Calculated properties

## CoCuTe4 in P21/c, (001) surface, 6.3 Å film
DFT-PBEsol results
density of electronic states g(E) within roughly 0.2 eV on either side of the Fermi level: 0.603 states/eV per atom

## Ge₃N₈Si₃ in Pm
DFT (r2SCAN) results
calculated widest DOS gap near the Fermi level EF: 3.875 eV
calculated gap between the highest occupied and lowest unoccupied levels: 3.875 eV

## Li5NCl2 in R-3m
MACE-MPA-0 (machine-learned potential) results
ΔHf: -1.16 eV per atom

## SnSi5Ge5C in Cm
PET-OMat-S (machine-learned potential) results
mean atomic volume: 20.7 Å^3/atom

## PtSi₄Ti₃ in Pm, Sc-on-Ti substitution (ScTi) (site 3 of 3), 1 in 12
DFT (LDA) results
remark: doubtful: it includes the strain energy of another functional's geometry
substitution energy: -0.10 eV

## Na₃Sn, thin film exposing the (100) face, about 10 Å thick, with Cd for the outermost Na
PW91 results
remark: doubtful
density of electronic states g(E) within roughly 0.2 eV on either side of the Fermi level: 0.343 states/eV per atom

## CsGaS₂-mC16(001) slab in C2/c, 8.3 Å film
DFT-PBE results
VBM depth below vacuum: 5.24 eV

## Be in P63/mmc
PBE+rVV10L results
density of electronic states g(E) within roughly 0.4 eV on either side of the Fermi level: 0.057 states/eV per atom

## N₄Nb₃Ta in P6̄m2
SevenNet-0 (machine-learned potential) results
bulk elastic modulus: 309 GPa

## MoP₂Ti(010) slab in Imm2, 5.0 Å film
DFT-PBE results
density of electronic states g(E) within roughly 0.2 eV on either side of the Fermi level: 0.754 states/eV per atom

## CrO₃ in Ama2
LDA+U results
mean atomic volume: 12.8 Å^3/atom
expt.: volume = 14.71 Å³/atom (diffraction)

## CdMgS₃Zn in C222₁
PET-OMAD-S (machine-learned potential) results
GH: 20.61 GPa
aggregate Young's modulus Y (VRH): 55.77 GPa
highest zone-center phonon frequency of the computed cell: 370.1 1/cm
mixing energy relative to Cd₂ZnS₃ and Mg₂ZnS₃ in the I4̄m2 structure: -0.846 meV/atom
ν_VRH: 0.353
aggregate compressional wave velocity VP: 4.919 km/s

## Al₄Ba in I4/mmm, neutral Ba monovacancy (VBa), 25-atom cell, Ba-rich
DFT-PBE results
remark: doubtful: it includes the strain energy of another functional's geometry
energy of formation: 3.20 eV

## CN₄Ti₅ in C2/m, neutral N monovacancy (VN) (site 1 of 2), 30-atom cell, from the pure elements
DFT (r2SCAN) results
energy of formation: 3.07 eV

## GeSi in P1, neutral Ge monovacancy (VGe) (site 2 of 5), 30-atom cell
DFT (r2SCAN) results
remark: doubtful: a label or description may not fit the structure that was computed
average outward movement of the atoms coordinating the defect site: -0.608 Å
largest host-atom relaxation distance: 2.131 Å

## As₂GaIn₃PSb in Pm
DFT (LDA) results
mean atomic volume: 26.6 Å^3/atom